Calculated properties

monoclinic AgBa2Br5 (C2/c)
functional: optB88-vdW
calculated lowest direct bandgap: 2.252 eV

orthorhombic MgZn5Te6 (Pmm2)
functional: GLLB-SC
calculated lowest direct bandgap: 2.191 eV

O3-NaCoO2 (R-3m), +1% biaxial strain parallel to (0001)
functional: DFT (PBEsol)
remark: doubtful
calculated lowest direct bandgap: 1.020 eV

monoclinic SrAl4O7 (C2/c), -1% biaxial strain parallel to (001)
functional: CAM-B3LYP
calculated lowest direct bandgap: 8.959 eV
measured: SrAl4O7 (C2/c): optical gap 5.11 eV (powder, doped with 15% Dy3+, combustion synthesis, UV absorption)

delafossite CuAlO2 (R-3m), [0001] axis strained uniaxially by -1%
functional: CAM-B3LYP
calculated lowest direct bandgap: 7.188 eV

In4AlPAs4 (Imm2)
functional: evGW@r²SCAN
calculated lowest direct bandgap: 0.995 eV

KLiZnSe2 (I-4m2), on the lattice of KLiZnS2
functional: HSE06 hybrid DFT
calculated lowest direct bandgap: 3.300 eV

GaAs, under uniaxial strain of +4.5% in the [001] direction, other dimensions fixed
functional: r²SCANh
calculated lowest direct bandgap: 0.970 eV
measured: unstrained GaAs (zincblende, F-43m): band gap 1.42 eV (300 K, spectroscopic ellipsometry)

trigonal YSc2Ga3N6 (P-3m1)
functional: RS-DDH
calculated lowest direct bandgap: 1.696 eV

Al2BP2As (I-4m2)
functional: vdW-DF
calculated lowest direct bandgap: 1.067 eV

trigonal MgZn7S6Se2 (P3m1)
functional: DFT (PBEsol)
calculated lowest direct bandgap: 1.536 eV

monoclinic Ge3Si6C (Cm), [001] axis strained uniaxially by +3%
functional: BLYP
calculated lowest direct bandgap: 0.526 eV

TaVN2 (P31m), on the lattice of TaNbN2
functional: HSE06 hybrid DFT
remark: doubtful
calculated lowest direct bandgap: 0.654 eV

ThO2 (Fm-3m), -1.5% uniaxial strain along [111]
functional: DFT (PBEsol)
calculated lowest direct bandgap: 4.500 eV
measured: unstrained ThO2 (Fm-3m): optical gap 6.0 eV (approximate value)

chalcopyrite MgGeSb2
functional: HSE06 hybrid DFT
calculated lowest direct bandgap: 0.943 eV

cubic CaSiO3 perovskite (Pm-3m), +3% biaxial strain in the (110) plane
functional: B1WC
calculated lowest direct bandgap: 5.867 eV
ΔE vs. the undeformed cell: 26.39 meV/atom
⟨σ∥⟩ (tension positive): 15.23 GPa

tetragonal Sr2GeO4 (I4/mmm), +1% biaxial strain parallel to (001)
functional: RS-DDH
calculated lowest direct bandgap: 5.802 eV

orthorhombic Sr2CdO3 (Imm2), +2.4% biaxial strain parallel to (001)
functional: HSE06 hybrid DFT
calculated lowest direct bandgap: 2.979 eV
ΔE vs. the undeformed cell: 10.40 meV/atom
⟨σ∥⟩ (tension positive): 4.236 GPa

hexagonal NaGeN (P63mc)
functional: r2SCAN meta-GGA
calculated lowest direct bandgap: 2.466 eV

rhombohedral CdZn4SeTe4 (R3m), -1.2% biaxial strain parallel to (10-10)
functional: HSE06 hybrid DFT
calculated lowest direct bandgap: 1.254 eV
ΔE vs. the undeformed cell: 2.291 meV/atom
⟨σ∥⟩ (tension positive): -1.067 GPa

NaCl-type CsBr
functional: DD-r²SCANH
calculated lowest direct bandgap: 7.309 eV
measured: CsBr (CsCl type, Pm-3m): band gap 7.3 eV (mostly low-temperature values)

LN-type ZnTiO3, [1-100] axis strained uniaxially by +0.8%
functional: HSE06 hybrid DFT
calculated lowest direct bandgap: 4.594 eV
measured: unstrained ZnTiO3 (R-3): band gap 3.06 eV

tetragonal Sr2CuInO3Se (P4/nmm)
functional: r2SCAN meta-GGA
calculated lowest direct bandgap: 0.893 eV
measured: band gap 1.88 eV (powder, diffuse reflectance)

Ca2MgSe3 (P-3m1)
functional: HLE17
calculated lowest direct bandgap: 3.563 eV